crystal  symmetry  case  functional  remark  result  experiment
Au5Ag4Ge  P4/mmm  (101) surface plane, 11.4-Å-thick slab  DFT-PBEsol  -  DOS within ~0.2 eV of E_F 0.324 states/eV per atom  -
Zr3HfTi2Ge2P  Amm2  -  DFT (LDA)  doubtful: it includes the strain energy of another functional's geometry  heat of formation -0.98 eV atom⁻¹  -
Ta2V2GeSi  P4mm  Nb(Ta) (next to 4 Ge and 1 Si), 1/8 substitution  rev-vdW-DF2  -  DOS within ~0.4 eV of E_F 0.567 states/eV per atom  -
Hf2CuGa2  P4/mbm  (100) surface plane, 6.3-Å-thick slab  DFT-r2SCAN  doubtful  DOS within ~0.2 eV of E_F 0.801 states/eV per atom  -
HMgOF  Pmn21  -  DFT-PBEsol  -  bulk elastic modulus 98 GPa  -
YScAuAg  P4mm  (110) surface plane, 7.3-Å-thick slab  TM  -  DOS within ~0.2 eV of E_F 0.994 states/eV per atom  -
WMnPd14  P4/mmm  V(Pd)^{0} (site 2 of 5), 32-atom host supercell  DFT-PBEsol  -  DOS within ~0.4 eV of E_F 1.119 states/eV per atom; spin polarisation near the Fermi level 3.02 %; net μ_spin per cell 8.313 Bohr magnetons; maximum atom-resolved spin moment 3.816 Bohr magnetons  -
Ni8In2Bi  P4/mmm  Ni(In)^{0}, 44-atom host supercell  BEEF-vdW  -  DOS within ~0.4 eV of E_F 1.041 states/eV per atom; spin polarisation near the Fermi level -17.21 %; net μ_spin per cell 4.197 Bohr magnetons; maximum atom-resolved spin moment 0.598 Bohr magnetons  -
LaRh2B2N  I4/mmm  -  DFT-PBEsol  -  heat of formation -1.02 eV atom⁻¹  -
Pd2Te3  R-3  V(Pd)^{0} (8-fold site), 40-atom host supercell  DFT-r2SCAN  -  DOS within ~0.4 eV of E_F 0.491 states/eV per atom  -
PbSbO2I  Cmcm  (100) surface, 8.6 Å film  HISS  -  calculated band gap 2.59 eV  bulk PbSbO2I (alloy, I4/mmm): band gap = 2.48 eV (UV/Vis diffuse reflectance)
CsNa2F3  Immm  (010) surface, 6.9 Å film  DFT-PBEsol  -  surface energy σ 0.29 J/m²  -
CaPt7Bi2P2  I4/mmm  Co(Pt) (12-fold site), 1/14 substitution  PBEsol+DMFT  -  largest paramagnetic-state d-shell local moment at long times 1.801 Bohr magnetons; largest instantaneous d-shell magnetic moment 1.918 Bohr magnetons  -
Sr3MnN3  Cmcm  Zn substituting for Mn, 1 in 4  SevenNet-l3i5 (machine-learned potential)  -  substitutional energy 1.11 eV  -
CaBiS2Cl  C2/m  (100) surface plane, 13.2-Å-thick slab  DFT-HSE06  -  ionisation energy 5.92 eV  -
FeCo8  I4/mmm  (100) surface, 11.1 Å film  DFT-HSE06  -  calculated band gap 0.00 eV  -